chalcopyrite copper indium diselenide (I-42d), shear strain of +2.25% between the [100] and [001] directions | DFT (LDA) | strain energy per atom 1.260 meV per atom | σ_shear 0.777 GPa
In1 Sb1 Se3 (Cm), pressurized to 0.5 GPa | DFT-PBEsol | V/N 31.5 Å^3/atom
ordered Ge0.25Si0.75C (Pmm2), pressurized to 1 GPa | r2SCAN+rVV10 | N(E) within ~0.2 eV of EF 0.170 states/eV per atom
ordered Rb0.75Na0.25MgF3 (Im-3m) | DFT-PBE | unit-cell parameter a 8.175 Å | density 3.675 g/cm^3 | avg. NN distance rNN 2.211 Å | shortest Na–neighbor distance in the first coordination shell 2.848 Å | maximum distance from Na to its first-shell neighbors 2.848 Å
Au2 Sc1 (I4/mmm) | DFT-PBEsol | N(E) within ~0.2 eV of EF 0.344 states/eV per atom | average Fermi velocity 5.834 10⁵ m/s
Hf6AlBSb (P-6) | DFT-PBE | density 11.64 g/cm^3 | avg. NN distance rNN 2.730 Å | unit-cell parameter a 7.536 Å | cell length c 3.570 Å | average Hf-site bond length (first coordination sphere) 3.071 Å
Mo1 Pd1 Te4 (P-3m1), pressurized to 1.5 GPa | DFT (LDA) | V/N 23.9 Å^3/atom
2H-Si0.5Ge0.5 | GFN1-xTB (tight binding) (remark: without LO-TO splitting) | highest phonon wavenumber at q = 0 (without LO–TO splitting) 333 cm-1; vs lab value: Si0.5Ge0.5 (diamond-type random alloy, Fd-3m): highest zone-centre phonon 490 cm⁻¹ (film, 300 K, Raman scattering)